Calculated properties

InCuGeSe4 (I-4) | HSE06 | calculated energy gap 1.74 eV; vs measured: InCuGeSe4 (tetragonal): band gap 1.3 eV
AuCdRbSe2 (Cmme) | HSE06 | calculated energy gap 2.55 eV
P2O2NH7 (P1) | r2SCAN+D4 | calculated energy gap 4.75 eV
ZnCa2N2 (I4/mmm) | DD-RSH-CAM with spin-orbit coupling | calculated energy gap 2.09 eV; vs measured: band gap 1.6 eV (crystalline ZnCa2N2, powder)
Pd2Se3S (P-1) | r2SCAN+rVV10 | calculated energy gap 0.00 eV
Ag2GeTe3 (Cc) | HSE06 | calculated energy gap 0.61 eV; vs measured: Ag2GeTe3 (phase not stated): band gap 0.25 eV (existence of the compound disputed)
LuK2Te2Cl (P63/mmc) | HSE06 | calculated energy gap 2.19 eV
KHSO4 (P21), start: r²SCAN | GW (G₀W₀@r2SCAN) | calculated energy gap 9.62 eV
TaLi4O4F (C2/m) | r2SCAN | calculated energy gap 3.19 eV
Ta6SiC2 (I4/mcm) | r2SCAN | calculated energy gap 0.00 eV
BaO (P-6m2) | r2SCAN | calculated energy gap 2.58 eV; vs measured: BaO (Fm-3m): band gap 4.2 eV (single crystal)
RbCs2Cl3 (P-3m1) | an optimally tuned hybrid with spin-orbit coupling | calculated energy gap 8.61 eV